Simulation summary

orthorhombic hafnium niobium silicide HfNbSi₄ (F222) | PET-OMAD-S (machine-learned potential) | G_H: 106.5 GPa | Hill-averaged Young's modulus: 257.6 GPa | Poisson's ratio from the Hill-averaged bulk and shear moduli: 0.210 | polycrystalline longitudinal elastic wave velocity v_l: 6.413 km/s | S-wave velocity of the polycrystalline material: 3.887 km/s | Debye temperature from elastic wave velocities: 517.8 K
tin molybdenum selenide SnMoSe₄, atomically thin sheet, uniaxial strain of +1.6% in the sheet plane, transverse to the shortest primitive vector | DFT-PBE | lateral strain ε_lat (in-plane): -0.616 %
trigonal Se (elemental selenium) (P3₁21) | PBE+D3(BJ) | G_H: 19.04 GPa | Hill-averaged Young's modulus: 46.46 GPa | elastic stiffness constant C11: 35.86 GPa | elastic stiffness constant C12: 9.38 GPa | elastic stiffness constant C13: 27.08 GPa; vs experiment: shear modulus = 6.46 GPa (gray), Young's modulus = 23.4 GPa (trigonal, isotropic value calculated from elastic data), C11 = 18.6 GPa (trigonal, single crystal, 298 K), C12 = 6.6 GPa (at room temperature, on a single crystal), C13 = 26.2 GPa (hexagonal, single crystal, 300 K)
monoclinic MnBr₂ (manganese dibromide) (C2/m), under +1.5% shear between [010] and [001] | rev-vdW-DF2 | ⟨d_NN⟩: 2.671 Å | shortest Mn–X distance (X in the first shell): 2.671 Å | longest Mn bond length in the first coordination shell: 2.684 Å
cubic lanthanum copper titanium sulfide La₂CuTiS₆ (Fm-3m) | DFT-PBEsol | crystal density: 4.901 g/cm³ | ⟨d_NN⟩: 2.487 Å | lattice parameter a: 9.237 Å | average of the 6 shortest interatomic distances from the Cu site: 2.287 Å
orthorhombic palladium nickel silicide Pd₃Ni₃Si₂ (Pmmm) | BLYP | volume per atom: 13.5 Å³ per atom
SnGeSi2O8 (P2/m), +3% uniaxial strain along [010], other dimensions held | HSE06@PBE | calculated electronic band gap: 3.55 eV
MnFe2Al (R-3m), +2% biaxial strain in the (11-20) plane, other dimensions held | DFT (LDA) | magnetic moment per atom: 0.00 μB per atom; vs experiment: unstrained MnFe2Al (L21): saturation moment per atom = 0.395 μB (spontaneous magnetisation at 4.2 or 5 K)